Computed values

Compound  Space group  Functional  Volume [Å³ per atom]  measured
Ni  I4/mmm  PET-OMat-S (machine-learned potential)  10.8  Ni (Fm-3m): volume = 10.94 Å³/atom (293 K, diffraction)